Computed values

We ran PET-OMat-S (machine-learned potential) on ordered InAs0.625Sb0.375 [Pmm2] (Pmm2 chemical order, 54% hetero-pairs) (remark: without LO-TO splitting) and found that its ω_max(Γ) is 199 cm-1.
When trigermanium tetranitride (Ge3N4) [I-43d] is calculated with DFT (PBE) (remark: without LO-TO splitting), the ω_max(Γ) is 808 cm-1. Measurements on Ge3N4 (Fd-3m) find a highest zone-centre phonon of 856 cm⁻¹ (powder, Raman spectroscopy).